First-principles data

Formula; Symmetry; System; experiment; Method; Remark; Result
TiSnSrBaO6; F-43m; -; -; RPBE; -; heat of formation -2.4 eV per atom
ordered FeSn0.5Ge0.5; P-6m2; -; -; PBEsol; -; "DOS near EF (about ±0.4 eV) 0.821 states/eV per atom; spin polarization near the Fermi level -40.36 %; maximum local spin moment 1.572 Bohr magnetons"
B2 ZnTi; -; neutral V_{Ti}, 32-atom cell; -; revTPSS; -; computed E_LUMO − E_HOMO 0.000 eV
NiCoGe4; R-3m; neutral Ge_{Co}, 24-atom cell, from the pure elements; -; PBE; doubtful: it includes the strain energy of another functional's geometry; formation energy 2.5 eV
matlockite-type BaFBr; P4/nmm; Te_{Br}, 25% Te; -; PBE; -; "M_tot per cell 1 Bohr magnetons; maximum local spin moment 0.576 Bohr magnetons"
AlCuSi2O6; C2/c; Hg_{Al}, 1 in 4; -; AM05; doubtful: it includes the strain energy of another functional's geometry; ΔE_sub 6.1 eV
cubic AlN; F-43m; -; AlN (F-43m): static permittivity = 8.07 (film, from the ellipsometric dielectric function); PBE; -; static εr 8
AgFe3; Pm-3m; neutral Fe_{Ag}, 32-atom cell; -; r²SCAN; -; "DOS near EF (about ±0.4 eV) 0.858 states/eV per atom; spin polarization near the Fermi level -68.21 %; M_tot per cell 72.1 Bohr magnetons; maximum local spin moment 3.009 Bohr magnetons"
2H-AlP(11-20) slab; -; 7.8 Å film; -; PBE; -; "mean distance to the closest neighbouring atom 2.337 Å; extent of the slab's atomic coordinates along the surface normal 6.180 Å; shortest interatomic distance 2.313 Å"
PtZrGe2(010) slab; Pmn2_1; 18.6 Å film; -; r2SCAN+SOC; -; DOS near EF (about ±0.2 eV) 0.398 states/eV per atom
Ge2Si; Pmn2_1; -; -; PBE0@PBE; -; "computed largest Eg near the Fermi energy 1.681 eV; computed E_LUMO − E_HOMO 1.681 eV"
ordered Ge0.5Si0.5O2(010) slab; P2_1/c; 4.4 Å film; -; PBE0+D3(BJ); -; computed band gap Eg 5.6 eV
CaF2-type Ga2Pt; -; neutral V_{Ga}, 24-atom cell, Pt-rich; -; PBE; doubtful; formation energy 0.4 eV
h-BN-type MgO(11-20) slab; -; 5.2 Å film; bulk MgO (cubic, Fm-3m): band gap = 7.5 eV; HSE06@PBE; -; computed band gap Eg 4.5 eV
InCuTe2; P-4m2; two-dimensional (2D) nanosheet, 1 layer; -; r2SCAN+D3(BJ); doubtful: it includes the strain energy of another functional's geometry; heat of formation -0.1 eV per atom
AlCuTi2(110) slab; Pmmm; 9.3 Å film; -; PBE; -; DOS near EF (about ±0.2 eV) 1.175 states/eV per atom
Al2NiRu; P4/mmm; neutral V_{Ru}, under -3% of biaxial strain in the (001) plane, 32-atom cell, from the pure elements; -; SevenNet-0 (machine-learned potential); -; formation energy 1.0 eV
MnP-type NiSi; Pnma; (100) surface, 5.1 Å film; -; LDA; -; density of states at the Fermi level 0.774 states/eV per atom
CaAg; Cmcm; (001) surface, 9.4 Å film; -; r2SCAN+rVV10; doubtful: it includes the strain energy of another functional's geometry; surface energy 0.8 J m⁻²
Ti2PBr; P-6m2; (11-20) surface, 8.4 Å film; -; PBE; -; "mean distance to the closest neighbouring atom 2.453 Å; extent of the slab's atomic coordinates along the surface normal 8.785 Å; shortest interatomic distance 2.392 Å"
ordered Sc0.5Al0.5N; -; (11-20)-oriented film, about 9 Å thick ({110} on the underlying cubic axes), with B for the outermost Al; -; PW91; -; valence band maximum below the vacuum level 3.5 eV
GaAl5N6; Cm; C substituting for N (site 1 of 6), 5.56% C; -; PBEsol; -; "computed largest Eg near the Fermi energy 2.847 eV; computed E_LUMO − E_HOMO 0.036 eV"
Ga2BAs3; Imm2; (100) surface, 7.6 Å film; -; PET-OMat-S (machine-learned potential); -; surface energy 0.5 J m⁻²
ThCr2Si2-type Ni2BaAs2(100) slab; -; 8.3 Å film; -; PBEsol; -; work function Φ 3.8 eV